DFT results

LDA predicts that TlInP2 [R3m] (+2% biaxial strain in the (11-20) plane) has a minimum optical phonon frequency ω_min at the Γ point (imaginary modes negative) of 45.23 cm-1.
PBEsol predicts that the lithium hafnium molybdenum oxide Li2HfMoO6 [R3] ([0001] axis strained uniaxially by -1.5%) has a theoretical VBM–CBM gap of 2.54 eV.
r2SCAN predicts that Ru2Ge3 [P-4c2] (-0.75% biaxial strain in the (001) plane) has a harmonic mean of the directional hole effective masses of 0.261 m0, a strain energy per atom of 2.023 meV atom⁻¹ and a ⟨σ_∥⟩ (tension positive) of -2.666 GPa.
revTPSS predicts that the potassium zirconium molybdenum oxide K2ZrMoO6 [P4/mmm] has a density of states N(E) averaged over approximately E_F ± 0.2 eV of 0.104 states/eV per atom.
GFN1-xTB (tight binding) predicts that NbSSe [P3m1] has an average volume per atom of 16.6 A^3/atom.
WC predicts that lanthanum orthotantalate (LaTaO4) [P-4m2] (in the YTaO4 lattice) has a theoretical direct gap E_g,dir of 1.955 eV.
PBE+D3 predicts that Ag2CuAl intermetallic [P3m1] (remark: doubtful) has an average v_F of 9.422 10⁵ m/s.
mBJ gives the aluminum indium gallium oxide Al2InGaO6 [P-6m2] a theoretical VBM–CBM gap of 3.60 eV.
RPBE gives 3C-SiC [F-43m] (remark: doubtful: it includes the strain energy of another functional's geometry) an energy difference ΔE with respect to the C2 phase of -707.3 meV atom⁻¹.
PBE predicts that BaPbTi2O6 [Imm2] (-1% biaxial strain in the (001) plane) has a strain energy per atom of 2.478 meV atom⁻¹ and a ⟨σ_∥⟩ (tension positive) of -3.019 GPa.
LAK predicts that alpha-iron disilicide has a density of states N(E) averaged over approximately E_F ± 0.2 eV of 0.312 states/eV per atom and an average v_F of 2.726 10⁵ m/s.
PBE gives the lithium sodium arsenide Li2NaAs [Fm-3m] a harmonic mean of the directional hole effective masses of 0.268 m0, a G_Hill of 24.13 GPa, a Young's modulus (Voigt–Reuss–Hill average) of 58.52 GPa, a C11 of 60.15 GPa and a C12 of 20.82 GPa.
PBE predicts that Fe2PAsSe6 [Cm] has a density of states N(E) averaged over approximately E_F ± 0.2 eV of 0.723 states/eV per atom.
PBE+D3 gives Hg3S2Te [C2] an average volume per atom of 26.8 A^3/atom.
r2SCAN predicts that the potassium calcium chromium oxide KCaCrO3 [Cmce] has a maximum atom-resolved spin moment of 2.690 μB.
GW (G0W0 from PBE) gives C [Fd-3m] (at 9 GPa) a theoretical direct gap E_g,dir of 7.418 eV. As measured, C (diamond, Fd-3m) at ambient pressure has a smallest direct gap of 7.02 eV (single crystal, 295 K, type IIb, optical).
PBEsol predicts that HfTiN2 [P4/mmm] has a Θ_D (elastic) of 637.9 K.
rev-vdW-DF2 gives MoTiSe2Te2 [P3m1] a formation energy from the elements of -0.62 eV per atom.
LDA gives ordered Mg0.5Zn0.5O [R-3m] a cell length a of 2.974 Å, a c of 14.45 Å, a ρ of 5.480 g/cm^3, a nearest-neighbor distance averaged over all atoms of 2.088 Å, a minimum first-shell distance around Zn of 2.116 Å and a distance from Zn to its farthest first-shell neighbor of 2.116 Å.
mBJ gives Sr3O2Se [P-3m1] (in the Sr3O2S lattice) a theoretical VBM–CBM gap of 2.84 eV.
SevenNet-0 (machine-learned potential) predicts that the magnesium cadmium zinc oxide MgCdZn2O4 [P3m1] (ordered P3m1 structure with 30% unlike-atom pairs) has a formation energy from the elements of -1.63 eV per atom.
PBE predicts that the palladium nickel germanide PdNiGe2 [Pmn2_1] has a density of states N(E) averaged over approximately E_F ± 0.2 eV of 0.300 states/eV per atom.
optB88-vdW predicts that iron arsenide sulfide (FeAsS) [P2_1/c] ((100) biaxial strain, ε = -3%) (remark: doubtful) has a harmonic mean of the directional hole effective masses of 1.257 m0.
r2SCAN predicts that Ta2Nb2CN3 [I4/mmm] (at 7.5 gigapascals) has a dilatation ΔV/V of -2.152 %.
MACE-MPA-0 (machine-learned potential) gives the chromium iron boride CrFeB8 [P2/m] ((001) biaxial strain, ε = -2.4%) a strain energy per atom of 14.08 meV atom⁻¹ and a ⟨σ_∥⟩ (tension positive) of -13.20 GPa.
r²SCAN0 predicts that MnZnCl2Br2 [C2/m] has a magnetization M of 0.83 Bohr magnetons per atom.
PBE predicts that Sn3GeSi2N8 [Pm] has an average volume per atom of 14.0 A^3/atom.
PBE+U gives the yttrium manganese cobalt oxide YMn4Co3O12 [Im-3] an average volume per atom of 10.2 A^3/atom.
PBEsol predicts that wurtzite AlN [P63mc] (at 2.5 GPa) has a static dielectric constant ε_0 of 8.6. Experiment gives AlN (P63mc) at ambient pressure a static permittivity of 9.
PBEsol gives Zr2Co2PSb [R3m] (remark: doubtful) a harmonic mean of the directional hole effective masses of 1.154 m0.
LDA gives ScGe2SbSe5 [P3m1] ((0001) biaxial strain, ε = -1.5%) a harmonic mean of the directional hole effective masses of 0.640 m0.
SCAN gives face-centered cubic palladium an average volume per atom of 14.8 A^3/atom. Experiment gives it a volume of 14.75 Å³/atom (diffraction).